DFT results

As3ClNa4O12Zn3 (No. 218)
functional: DFT-r2SCAN
volume per atom: 16.8 Å³ per atom

CuO4RhRu (No. 74)
functional: DFT-r2SCAN
volume per atom: 11.0 Å³ per atom

LaNdO2Te (No. 107)
functional: DFT-HSE06
volume per atom: 21.8 Å³ per atom

K2LiO4V (No. 12)
functional: DFT-r2SCAN
volume per atom: 15.0 Å³ per atom
measured: volume 15.24 Å³/atom (diffraction)

AgAl4Zn (No. 194)
functional: DFT-r2SCAN
volume per atom: 15.9 Å³ per atom

SSc2Se (No. 160)
functional: DFT-PBEsol
volume per atom: 18.3 Å³ per atom

BHO2 (No. 1)
functional: r²SCANh
volume per atom: 6.9 Å³ per atom
measured: BHO2 (P21/c): volume 8.79 Å³/atom (183 K, diffraction)

Dy2LiSi2 (No. 127)
functional: DFT-PBEsol
volume per atom: 20.6 Å³ per atom